DFT results

At the r2SCAN level, Np$_2$S$_5$Sr (P2$_1$/c) shows an atomic volume of 22.9 Å³ per atom.
At the r2SCAN level, BaLaPd$_2$ (P2$_1$/m) shows an atomic volume of 28.2 Å³ per atom.
According to r2SCAN, AuGe$_3$La (I4mm) has an atomic volume of 21.3 Å³ per atom.
According to r2SCAN, Na6PtF12 (P-1) has an atomic volume of 13.5 Å³ per atom.
According to r2SCAN, GdOS (Cmce) has an atomic volume of 17.2 Å³ per atom.
At the r2SCAN level, perovskite-type BRh$_3$Tb shows an atomic volume of 14.6 Å³ per atom. Experimentally, it has a volume of 14.55 Å³/atom (diffraction).
According to r2SCAN, Nb4InB2As (P-6m2) has an atomic volume of 15.8 Å³ per atom.
According to r2SCAN, AuPdZn (Cm) has an atomic volume of 15.3 Å³ per atom.
At the r2SCAN level, Hf2TaGa2 (P4/mbm) shows an atomic volume of 18.2 Å³ per atom.
At the r2SCAN level, In$_2$K$_2$O$_6$Ru (C2/m) shows an atomic volume of 15.0 Å³ per atom.
At the r2SCAN level, SrAg2In4 (Pnma) shows an atomic volume of 24.4 Å³ per atom.
According to r2SCAN, Ga$_3$Ge$_2$RhZr$_3$ (P-62m) has an atomic volume of 17.2 Å³ per atom.